- wurtzite SiC(10-10) surface, 10.7 Å film, hydrogen-capped: HSE06@PBE computed lowest direct band-gap energy E_dir 4.036 eV; vs expt.: bulk SiC (3C, F-43m): smallest direct gap = 6.0 eV (298 K)
- GaAlO3 in R3c, No. 161: HSE06@PBE computed lowest direct band-gap energy E_dir 6.077 eV; vs expt.: GaAlO3 (alloy, R-3c): band gap = 6.45 eV (film, XPS energy-loss onset)
- Bi3SbTe6 in Pm, sheet, 1 layer: HSE06@PBE computed lowest direct band-gap energy E_dir 1.578 eV
- wurtzite CdTe in P63mc, No. 186: AM05 computed lowest direct band-gap energy E_dir 0.767 eV; vs expt.: CdTe (P63mc): band gap = 1.47 eV (film, UV-Vis absorption)
- In5P3As2(010) surface in Cm, No. 8, 4.3 Å film: GGA-PBE computed lowest direct band-gap energy E_dir 1.708 eV; vs expt.: In5P3As2 (alloy, F-43m): band gap = 0.93 eV (film, 4 K, photoluminescence)
- cubic Li2S(110) surface, 4.0 Å film: GGA-PBEsol computed lowest direct band-gap energy E_dir 3.426 eV
- 3R-MoS2 in R3m, No. 160, atomically thin sheet, 3 layers: rev-vdW-DF2 computed lowest direct band-gap energy E_dir 1.599 eV
- 3R-MoSe2 in R3m, sheet, 5 layers: HSE06@PBE computed lowest direct band-gap energy E_dir 1.878 eV; vs expt.: bulk MoSe2 (P63/mmc): smallest direct gap = 1.54 eV (spectroscopic ellipsometry)